Calculated properties

Measurements on unstrained Ni3Fe (Pm-3m) find a volume of 11.14 Å³/atom (diffraction). Calculations on L12 Ni3Fe (Pm-3m) (-1.2% biaxial strain in the (001) plane) with DFT (r2SCAN) yield a mean atomic volume of 11 Å3/atom.
Calculations on orthorhombic ZnHOF (No. 31) with DFT (r2SCAN) yield a lowest zone-center optical phonon frequency (negative if imaginary) of 100.4 cm^-1, a mean clamped-ion dielectric constant of 2.824 and a directionally averaged long-wavelength refractive index of 1.681.
Calculations on tetragonal LiPtTi$_{4}$ (No. 123) ((110) plane strained biaxially by -2.4%) with r2SCAN+SOC yield a density of electronic states g(E) within roughly 0.2 eV on either side of the Fermi level of 0.535 states/eV per atom, a strain-induced change in total energy of 8.838 meV per atom and a ⟨σ$_{∥}$⟩ (tension positive) of -3.672 GPa.
With DFT-PBEsol, we obtain for LaZn3Al (I4mm) an elastic tensor component C$_{33}$ of 112.1 GPa, an elastic tensor component C$_{44}$ of 51.14 GPa, a direction-averaged ω$_{p}$ of 5.144 eV, a basal-plane Drude plasma energy ħω_p of 5.040 eV, a free-carrier plasma energy in the c direction of 5.346 eV and an orientationally averaged ρλ figure of merit of 13.14 10⁻¹⁶ Ω m².
Calculations on Hg3Se2Te (P3m1) with Stillinger-Weber (force field) (remark: without LO-TO splitting) yield a highest-frequency Γ mode without LO–TO splitting of 211 cm^-1.
Calculations on tetragonal Cu$_{2}$Pt (No. 139) with hybrid DFT (HSE06) yield a theoretical energy band gap of 0.0 eV.
Calculations on orthorhombic Pd$_{2}$Ba$_{2}$SiGe$_{5}$ (No. 38) with PET-OMat-S (machine-learned potential) yield an enthalpy of formation of -0.5 eV/atom.
With hybrid DFT (HSE06), we obtain for monoclinic Si$_{2}$SnGe (No. 9) (uniaxially strained by +1% along [001]) a maximum distance from Ge to its first-shell neighbors of 2.644 Å and an average Poisson strain of -0.202 %.
Calculations on trigonal Hg$_{3}$Cd$_{2}$MgTe$_{6}$ (No. 156) with PET-MAD-S 1.6+D3(BJ) (machine-learned potential) yield a lowest zone-center optical phonon frequency (negative if imaginary) of 12.69 cm^-1, a mean κ$_{lat}$ (T = 300 K) of 1.272 W/(m·K), a κ$_{ph}$(300 K) perpendicular to the c axis of 1.331 W/(m·K), a phonon thermal conductivity along the c-axis at 300 K of 1.155 W/(m·K) and a lattice thermal conductivity (κ$_{xx}$ + κ$_{yy}$ + κ$_{zz}$)/3 at 300 K with one isotope per element of 1.280 W/(m·K).
With DFT (LDA), we obtain for tetragonal MgCa$_{2}$NAs (No. 123) an elastic tensor component C$_{44}$ of 66.84 GPa, a Poisson's ratio (Hill) of 0.181, a polycrystalline longitudinal elastic wave velocity v$_{l}$ of 6.824 km/s, a shear sound speed (polycrystalline) of 4.257 km/s and an elastic Debye temperature θ$_{D}$ of 530.6 K.
With AM05, we obtain for rhombohedral Sn$_{2}$ZnNiO$_{6}$ (No. 146) a conduction-band effective mass of 0.23 m₀.
In experiments on Fe (Im-3m), the volume is 11.76 Å³/atom (298 K, diffraction). With PET-OMat-S (machine-learned potential), we obtain for hcp Fe (P63/mmc) a mean atomic volume of 10 Å3/atom.